## rocksalt magnesium sulphide
DFT-PBEsol results
ν (Hill average): 0.217
longitudinal wave velocity of the polycrystalline aggregate: 7.524 km/s
transverse sound velocity v$_t$ of the polycrystalline aggregate: 4.524 km/s
Debye characteristic temperature from elastic data: 575.4 K

## cubic perovskite O$_3$SnTi
DFT-PBEsol results
ν (Hill average): 0.292
longitudinal wave velocity of the polycrystalline aggregate: 7.265 km/s
transverse sound velocity v$_t$ of the polycrystalline aggregate: 3.939 km/s
Debye characteristic temperature from elastic data: 573.8 K

## rock-salt NaCl [Fm-3m]
DFT-PBE results
ν (Hill average): 0.249
longitudinal wave velocity of the polycrystalline aggregate: 4.508 km/s
transverse sound velocity v$_t$ of the polycrystalline aggregate: 2.607 km/s
Debye characteristic temperature from elastic data: 302.5 K
lab value: Poisson's ratio = 0.26 (single crystal, 300 K, isotropic average of handbook single-crystal elastic constants), longitudinal speed of sound = 4.56 km/s (300 K, isotropic average from single-crystal constants), transverse speed of sound = 2.591 km/s (NaCl structure, polycrystal, derived from elastic constants and density, VRH average), Debye temperature = 306 K (from elastic constants, from Voigt-Reuss-Hill speeds of measured elastic constants)

## diamond (carbon)
DFT-PBEsol results
ν (Hill average): 0.079
Vickers hardness H$_V$ from an empirical formula: 79.65 GPa
longitudinal wave velocity of the polycrystalline aggregate: 18.03 km/s
transverse sound velocity v$_t$ of the polycrystalline aggregate: 12.19 km/s
Debye characteristic temperature from elastic data: 2227 K
lab value: Poisson's ratio = 0.07 (diamond, indenter), Vickers hardness = 100 GPa (diamond, nominal value), longitudinal speed of sound = 18 km/s (diamond, 293 K), transverse speed of sound = 12300 m/s (diamond), Debye temperature = 2230 K (compiled low-temperature limit)